DFT results

Sr2PbNbO6 (space group P4/mmm)
functional: r²SCAN+rVV10
energy of formation: -2.54 eV/atom

413 MAX phase Ti4AlN3, under biaxial strain of +3% in the (0001) plane, other dimensions fixed
functional: optB86b-vdW
calculated band gap: 0.00 eV
observed: unstrained Ti4AlN3 (P63/mmc): band gap 0 eV (a metal, no gap)

L10 FePt (space group P4/mmm), under biaxial strain of +1.5% in the (001) plane, other dimensions fixed
functional: GGA-PBEsol
density of states within about 0.2 eV of the Fermi level: 0.683 states/eV per atom
mean Fermi velocity: 4.922 10⁵ m/s
spin polarisation near the Fermi level: -40.63 %
largest spin moment on one atom: 2.917 μB
energy relative to the unstrained cell: 9.367 meV/atom
mean in-plane stress, positive in tension: 7.187 GPa
observed: FePt (P4/mmm): ordered moment 2.8 μB (for Fe, by neutron diffraction, on a bulk sample)

Ge2Sc2Te5 (space group P-3m1)
functional: rVV10
calculated smallest direct gap: 0.850 eV